Calculated properties

Calculations on C4H11NO2S [Pmn21, #31] (+3.38% shear deformation between [100] and [001]) with HSE06+D3 yield a calculated lowest direct band-gap energy E_dir of 8.092 eV, a directionally averaged hole effective mass (harmonic mean) of 1.465 m0, an E_strain of 0.484 meV atom⁻¹ and a shear component of the stress tensor of 0.530 GPa.
With PET-OMat-S (machine-learned potential), we obtain for In5GaAs3Sb3 [Pmm2, #25] a V/N of 31.9 Å3/atom.
With SOGGA11, we obtain for CuAuTe [Cmcm, #63] a V/N of 22.2 Å3/atom.
With PBEsol, we obtain for ZnAlCo4Fe2 [P4/nmm, #129] a net magnetization of 1.17 μ_B/atom.
Calculations on Sn2InPd3Sb6 [R-3, #148] with r2SCAN+rVV10 yield a mean density of states in a window of roughly ±0.4 eV centred on E_F of 0.504 states/eV per atom.
With r2SCAN+D3(BJ), we obtain for Sn4HfSe10 [P-3m1, #164] ((0001) plane strained biaxially by +0.75%) a (0001) out-of-plane strain of -0.585 %.
With PBEsol, we obtain for Al2Ga2PAs3 [P3m1, #156] (uniaxial ε_[0001] = +2%, ε_⊥ = 0) a directionally averaged hole effective mass (harmonic mean) of 0.171 m0, an E_strain of 4.194 meV atom⁻¹ and a uniaxial normal stress (compression negative) of 2.993 GPa.
With SevenNet-0 (machine-learned potential), we obtain for Co4La2GeSb3 [P-4m2, #115] (remark: without LO-TO splitting) a highest optical phonon frequency at Γ of 205 cm^-1.
With PBEsol, we obtain for NiCoSi2 [Pmc21, #26] ((001) plane strained biaxially by -0.5%) a V/N of 11.5 Å3/atom.
Calculations on ordered Ge1.5Si1.5N4 [R3, #146] (fixed Zr3Si3N8 cell) with PBEsol yield a m_e* of 0.18 m0.
Calculations on Al3CuRh [I4mm, #107] with LDA (remark: doubtful: it includes the strain energy of another functional's geometry) yield a heat of formation of -0.49 eV/atom.
With SevenNet-l3i5 (machine-learned potential), we obtain for SrRuTeO6 [P312] a softest optical mode frequency at q = 0 (negative if unstable) of 113.4 cm^-1.
With HSE06, we obtain for Mg2InSbO6 [R3] (+1% uniaxial strain along [0001]) a photon energy at which the absorption coefficient reaches 10 μm⁻¹ of 5.151 eV, a reflectance at 589 nm of 8.449 %, a refractive index n (λ = 589 nm) of 1.820, an extinction coefficient k at 589 nm of 0.000, a refractive index n (λ = 193 nm) of 2.060 and an extinction coefficient k at 193 nm of 0.332.
With SevenNet-l3i5 (machine-learned potential), we obtain for SnAg4SiS2Te4 [Cm, #8] (under uniaxial strain of +2.4% in the [010] direction) (remark: doubtful: it relaxed to a cell whose proportions differ from the given one's by over 8%) a V/N of 29.1 Å3/atom.
Calculations on AgZrSi2 [P4/nmm, #129] with PBEsol yield an elastic constant C33 of 185.0 GPa, an elastic constant C44 of 86.51 GPa, a VRH Poisson's ratio of 0.252, an aggregate compressional wave velocity V_P of 6.091 km/s, an aggregate shear-wave velocity V_S of 3.510 km/s and a θ_D from elastic constants of 455.4 K.
With r²SCAN, we obtain for Al4CO4 [Cmc21, #36] (under uniaxial strain of +1% in the [001] direction) an E_strain of 0.595 meV atom⁻¹ and a uniaxial normal stress (compression negative) of 1.682 GPa.
Calculations on CoKCs2C6N6 [Fm-3m, #225] with LDA (remark: doubtful: it includes the strain energy of another functional's geometry) yield a heat of formation of -0.14 eV/atom.
With HSE06, we obtain for BiNbO4 [Cmc21] (+2% uniaxial strain along [100]) a calculated lowest direct band-gap energy E_dir of 3.974 eV, an E_strain of 4.783 meV atom⁻¹ and a uniaxial normal stress (compression negative) of 5.695 GPa. In the lab, BiNbO4 (P-1) shows an optical gap of 3.36 eV (at an unstated temperature, by diffuse reflectance, on a polycrystal).
Calculations on CH4N2Se [P-421m] (+1% biaxial strain in the (001) plane) with r2SCAN+D3(BJ) (remark: doubtful) yield a directionally averaged hole effective mass (harmonic mean) of 2.246 m0.
Calculations on C6H28N6S6Ge2 [P-1, #2] with PBEsol yield a V/N of 10.4 Å3/atom.
With r²SCAN, we obtain for Cr3K2CsTe6 [C2/m, #12] (FM ordering) a largest local spin magnetic moment μ_spin of 3.395 μB.
Calculations on Zn2AsN3 [Cmc21, #36] with PBEsol yield a V/N of 11.5 Å3/atom.
Calculations on AgAuN2O6 [P2] (at 8 GPa) with PBEsol yield a m_e* of 1.68 m0.
With N12-SX, we obtain for Ga3AlAg4Se8 [C2, #5] (fixed Ag4AlGa3S8 cell) (remark: doubtful: the cells may differ in a second way, such as a distortion that only some of them made, so their differences needn't come from the stated change) a calculated lowest direct band-gap energy E_dir of 2.078 eV.